Computed values

2H-SnS2 in P-3m1, sheet, 1 layer by HSE06@PBE => electron affinity 4.93 eV; vs lab value: SnS2 (P-3m1): electron affinity = 4.16 eV (single crystal, 300 K, slight surface contamination, possible band bending, XPS and IPES)
beta-MoTe2, 2D sheet, 2 layers by DFT (LDA) => work function 4.69 eV; vs lab value: MoTe2 (1T' (monoclinic), P21/m): work function = 4.5 eV (film, UPS)
BaSb2 in C2/m, #12, (010) slab, 12.9 Å film by DFT (PBE) => work function 3.43 eV
monoclinic Ga2S3 in Cc by MACE-MPA-0 (machine-learned potential) => formation energy -0.68 eV per atom; vs lab value: formation enthalpy = -122.8 kcal/mol, or -1.065 eV/atom (298 K)
WMoS2Te2 in Cm, #8, 2D sheet, 2 layers by SCAN => ionization energy 5.18 eV
HfPtGe2 in Pmn2_1, #31, (100) slab, 7.6 Å film by r2SCAN+rVV10+SOC => density of states within about 0.2 eV of the Fermi level 0.497 states/eV per atom
Pd in Cmcm, #63 by MACE-MPA-0 (machine-learned potential) => volume 15.6 Å³ per atom; vs lab value: Pd (Fm-3m): volume = 14.71 Å³/atom (diffraction)
TiMoSi2 in Pmn2_1, #31, neutral point defect V_Si (next to 3 Mo, 2 Si and 4 Ti), 32-atom cell, from the pure elements by DFT (PBE) => formation energy 2.13 eV
W2Ag in Fmmm, #69 by EAM (force field) => lowest optical phonon at the zone centre (negative if imaginary) 54.18 cm⁻¹
NbNi3 in Pmmn, #59 by DFT (PBEsol) => density of states within about 0.2 eV of the Fermi level 0.644 states/eV per atom
graphite (C) in P6_3/mmc, #194, 2D sheet, 1 layer by hybrid DFT (HSE06) (remark: doubtful) => work function 4.30 eV; vs lab value: C (graphene, P63/mmc): work function = 4.6 eV (monolayer)
ordered Si0.5Ge0.5 in P3m1, #156, point defect Al_Si, 1 in 18 by rSCAN (remark: doubtful: it includes the strain energy of another functional's geometry) => substitution energy 0.31 eV
ZrTe5 in Cmcm, sheet, 2 layers by PBE+D3(BJ) (remark: doubtful) => cleavage energy 0.37 J/m²
LiGaSe2, (11-20)-oriented film, about 8 Å thick (on the ordered crystal's own axes), with Te for the outermost Se by hybrid DFT (HSE06) => calculated band gap 2.13 eV
Mn3Sn in P6_3/mmc, #194, (0001) slab, 8.6 Å film by DFT (PBE) => magnetic moment 1.71 μB per atom
ordered Ga0.5Al0.5N in P3m1, #156, (11-20) slab, 9.5 Å film by DFT (PBEsol) => ionization energy 5.89 eV
TaPbSe2 in P-6m2, #187 by DFT (PBEsol) => density of states within about 0.2 eV of the Fermi level 0.408 states/eV per atom, mean Fermi velocity 5.172 10⁵ m/s
InAlP2 in Pmn21 by DFT (r2SCAN) => calculated band gap 1.85 eV; vs lab value: Al0.5In0.5P (alloy, F-43m): smallest direct gap = 2.69 eV (film, 5 K)
AlN, (10-10) slab, 5.4 Å film by DFT (PBEsol) => ionization energy 5.73 eV; vs lab value: AlN (P63mc): ionisation energy = 9.5 eV (air-exposed epitaxial film, unchanged after sputter and anneal, synchrotron ARUPS)
FeAs4 in C2/c, (001) surface, 8.9 Å film by DFT (PBEsol) (remark: doubtful) => surface energy 0.79 J/m²
In3GaAlSb5 in R3m, #160, (11-20) slab, 6.8 Å film by DFT (PBEsol) => electron affinity 4.60 eV
OsRuAl4 in C2/m, #12, (100) slab, 4.2 Å film by hybrid DFT (HSE06) (remark: doubtful: the k-mesh, or the interpolation on it, may be too coarse) => work function 3.26 eV
GeBiSb3Te7 in P3m1, neutral Sb-on-Te antisite (site 4 of 7), 36-atom cell, from the pure elements by DFT (LDA) => formation energy 0.76 eV
Bi2SO5 in Aem2, #39 by MACE-MPA-0+D3(BJ) (machine-learned potential) => formation energy -1.53 eV per atom